Calculated properties

According to hybrid DFT (HSE06), a (010) slab of Sc$_2$SbBi (#57) (3.6 Å thick film) has an electron affinity of 4.51 eV.

At the rev-vdW-DF2 level, a (010) slab of Ge$_2$SeTe (#8) (10.1 Å thick film) shows an electron affinity of 4.34 eV.

According to BEEF-vdW, a sheet of AsP5 (remark: doubtful) has an electron affinity of 4.40 eV.

According to HLE17, a (11-20) slab of NaBC (#194) (8.4 Å thick film) has an electron affinity of 1.88 eV.

Measurements on InSe (layered, R3m) find an electron affinity of 4.45 eV (few layers). At the SCAN+rVV10 level, a two-dimensional (2D) nanosheet of gamma-indium(II) selenide (layer count 1) shows an electron affinity of 4.33 eV.

According to HSE06@PBE, a (010) slab of SiGeO$_4$ (#65) (9.2 Å thick film) has an electron affinity of 4.98 eV.

At the hybrid DFT (HSE06) level, the (010) surface of CdZnSSe (Pm) (10.1 Å film) shows an electron affinity of 3.68 eV.

According to hybrid DFT (HSE06), a (100) slab of Hf$_3$NiGe$_2$ (#62) (5.3 Å thick film) (remark: doubtful) has an electron affinity of 4.10 eV.

According to DFT (r2SCAN), a (100) slab of BaMgS$_2$ (#62) (7.1 Å thick film) has an electron affinity of 3.27 eV.

At the DFT (r2SCAN) level, the (11-20) surface of YInSe2 (R3m) (8.1 Å film) shows an electron affinity of 2.88 eV.

According to hybrid DFT (HSE06), the (10-10) surface of MgZn2O3 (P-3m1) (7.8 Å film) has an electron affinity of 4.37 eV.

At the DFT-PBEsol level, a (010) slab of Ag$_2$PdF$_4$ (#14) (8.7 Å thick film) shows an electron affinity of 4.77 eV.

At the DFT (r2SCAN) level, a (11-20) slab of ScTlGeCl$_6$ (#149) (10.0 Å thick film) shows an electron affinity of 3.57 eV.

According to PBEsol+D3(BJ), a sheet of CdI2 (P-3m1) (1 layer) has an electron affinity of 3.93 eV.

According to hybrid DFT (HSE06), a (100) slab of Na$_5$HCl$_4$ (#139) (5.9 Å thick film) has an electron affinity of 1.59 eV.

At the r²SCAN+SOC level, a (11-20) slab of Ac$_2$S$_2$Te (#164) (9.7 Å thick film) shows an electron affinity of 2.26 eV.

According to HISS, a neutral vacant F site in a sheet of ZrP$_2$O$_6$F$_2$ (periodic cell with 33 atoms) (remark: doubtful) has an electron affinity of 3.70 eV.

According to hybrid DFT (HSE06), the (001) surface of SrTeO4 (C2/c) (4.1 Å film) has an electron affinity of 3.64 eV.

According to hybrid DFT (HSE06), a (010) film of Li2TlCl3 (about 8 Å thick (on the ordered crystal's own axes), with In for the outermost Tl) has an electron affinity of 2.71 eV.

At the vdW-DF-cx level, a (001) slab of lithium superoxide (LiO$_2$) (#61) (7.4 Å thick film) shows an electron affinity of 4.62 eV.

At the optB86b-vdW level, a (100) film of CsHSe (about 10 Å thick (on the ordered crystal's own axes)) shows an electron affinity of 1.78 eV.

According to DFT-PBEsol, a (100) slab of Cd$_2$ZnTe$_3$ (#5) (6.7 Å thick film) has an electron affinity of 3.70 eV.

According to N12-SX, the Fr2KAlCl6(110) surface (Fm-3m) (t_film = 15.0 Å) has an electron affinity of 1.80 eV.

At the TASK level, a neutral S antisite on the Ti site in a sheet of titanium trisulphide (TiS$_3$) (periodic cell with 32 atoms) (remark: doubtful) shows an electron affinity of 4.86 eV.